Simulation summary

| compound | space group | functional | est. first 4f-to-5d transition energy of Ce(III) in absorption [eV] |
|---|---|---|---|
| LiBaMgAlGeN$_4$ | I-4 | PBEsol ΔSCF, scaled to measurement | 2.23 |
| orthorhombic Br5GdK2 | Pnma | r²SCAN+U ΔSCF, scaled to measurement | 3.57 |
| BaInI$_3$ | Pnma | PBEsol ΔSCF, scaled to measurement | 3.42 |
| Gd$_4$Lu$_2$Al$_9$SiO$_{23}$N | C2 | r²SCAN+U ΔSCF, scaled to measurement | 2.10 |